First-principles data

BaSr8As6 (R-3), Sb substituting for As, 16.7% Sb by SCAN+rVV10 -> computed largest energy gap near the Fermi level 0.779 eV, computed occupied-unoccupied gap 0.779 eV
Ta4Nb4CN3 (P3m1), neutral carbon interstitial (C_i), simulation box of 48 atoms by r²SCAN -> maximum atomic displacement in the host lattice 2.434 Å
YSc2Hf3N6 (C2/m) by PET-OMAD-S (machine-learned potential) -> formation energy -2.0 eV/atom
Mg2Pt4Pd2B (I4/mmm), (101) surface, 4.6 Å film by HSE06 -> WF 5.3 eV
HfTi2Al2 (P4/mbm), (100) surface, 14.7 Å thick film by HSE06 -> WF 3.9 eV
ThPt2 (I4/mmm) by HSE06 -> computed band gap E_g 0.0 eV; vs measured: band gap 0 eV (metallic, no gap)
RbHgGaF6 (P312), neutral fluorine interstitial (F_i), simulation box of 27 atoms by GGA-PBEsol -> total spin magnetic moment of the cell 1 μ_B, maximum spin magnetic moment on a single atom 0.214 μ_B
Zr2Co2Al (P4/mbm) by r²SCAN+rVV10 -> electronic DOS in a window of about ±0.2 eV centered on the Fermi energy 0.916 states/eV per atom
RhAuIn4 (P4/mmm), (101) surface, 3.7 Å thick film by SevenNet-0 (machine-learned potential) -> specific surface energy 0.5 J m-2
RuWO5 (Amm2), (110) surface, 4.0 Å film by r²SCAN (remark: doubtful: a missing or small moment may come from starting with too little spin, or none) -> VBM depth below vacuum 7.0 eV
Bi2Te3-type indium sesquitelluride, phosphorus-for-indium substitution (P_In), 1/14 substitution by GGA-PBEsol -> electronic DOS in a window of about ±0.4 eV centered on the Fermi energy 0.234 states/eV per atom
Ti2NbB4 (Immm) by MS-PBEl -> electronic DOS in a window of about ±0.4 eV centered on the Fermi energy 0.294 states/eV per atom
ordered Cd0.25Hg0.5Zn0.25Te (R3m), neutral antisite mercury on the tellurium sublattice (Hg_Te) (next to 3 Cd and 1 Hg), simulation box of 32 atoms by r²SCAN0 -> computed largest energy gap near the Fermi level 1.497 eV, computed occupied-unoccupied gap 1.497 eV
Zr6CuAs2 (P-62m) by r²SCAN+SOC (remark: doubtful: it includes the strain energy of another functional's geometry) -> formation energy -0.8 eV/atom
CuSbSe (Pmn21), (100) surface, 3.8 Å thick film by HSE06 (remark: doubtful: this k-mesh is coarse for a metal) -> CBM depth below vacuum 4.2 eV
EuAg5 (P6/mmm), potassium-for-europium substitution (K_Eu), 1/6 substitution by r²SCAN -> substitution energy 1.1 eV
MnCoB2 (Pmc21), (010) surface, 11.9 Å thick film by GGA-PBEsol -> net magnetization 0.7 Bohr magnetons per atom
Au2SeCl2 (P-1) by GGA-PBEsol -> min. optical phonon freq. at Γ (imag. as negative) 32.59 cm^-1
ScCo4Zn (F-43m), magnesium-for-zinc substitution (Mg_Zn), 1/4 substitution by HISS -> electronic DOS in a window of about ±0.4 eV centered on the Fermi energy 0.275 states/eV per atom, spin polarization P close to the Fermi level 34.26 %, total spin magnetic moment of the cell 26.89 μ_B, maximum spin magnetic moment on a single atom 2.072 μ_B
Ca2La3Ir2 (C2/m) by r²SCAN -> unit cell dimension a 12.90 Å, b-axis lattice constant 3.988 Å, c-axis length 9.420 Å, ρ 6.878 g/cm^3, mean nearest-neighbour (NN) spacing 2.952 Å, β angle of the conventional unit cell 118.6 °
Sr2Au4ZnGe3 (P-4m2), neutral germanium interstitial (Ge_i), simulation box of 30 atoms by LDA -> electronic DOS in a window of about ±0.4 eV centered on the Fermi energy 0.357 states/eV per atom
PbCdBr2I2 (C2/m), atomically thin sheet, 3 layers thick by PBEsol+D3(BJ) -> orientationally averaged effective hole mass (harmonic average) 0.712 m_e
TiGeO4 (P21/c) by GGA-PBEsol -> computed minimum direct energy gap 1.466 eV
hexagonal YGaO3 (P63cm) by GW (G₀W₀@r²SCAN) -> computed largest energy gap near the Fermi level 5.042 eV, computed occupied-unoccupied gap 5.042 eV
Ga2GeSe (I-42d), (110) surface, 8.1 Å thick film by GGA-PBEsol -> VBM depth below vacuum 4.8 eV
HfTi2Al4 (I4/mmm), (101) surface, 16.6 Å film by SOGGA -> specific surface energy 2.0 J m-2
RhCo2Ni3Al6 (P4mm), gallium-for-aluminum substitution (Ga_Al) (site 4 of 6), 1/24 substitution by GGA-PBEsol (remark: doubtful) -> total spin magnetic moment of the cell 1.218 μ_B
ordered K0.2Na0.8I (Immm), (100) surface, 6.9 Å thick film by HSE12 -> VBM depth below vacuum 6.2 eV
MnZnF4 (P21/c), (010) surface, 4.8 Å thick film by HSE06 (remark: not the ground state) -> specific surface energy 0.5 J m-2
CoSeBr (Pmmn) by r²SCAN+rVV10 -> electronic DOS in a window of about ±0.2 eV centered on the Fermi energy 0.215 states/eV per atom, maximum spin magnetic moment on a single atom 0.172 μ_B
RuNi6Zn (P4/mmm), neutral missing ruthenium atom (v_Ru), simulation box of 32 atoms by r²SCAN -> electronic DOS in a window of about ±0.4 eV centered on the Fermi energy 0.824 states/eV per atom, spin polarization P close to the Fermi level -33.01 %, total spin magnetic moment of the cell 18.65 μ_B, maximum spin magnetic moment on a single atom 1.675 μ_B
Pt5Ag6 (Cm), neutral missing platinum atom (v_Pt) (next to 7 Ag and 5 Pt), simulation box of 33 atoms by r²SCAN -> mean outward NN displacement Δr around the defect -0.033 Å, maximum atomic displacement in the host lattice 0.122 Å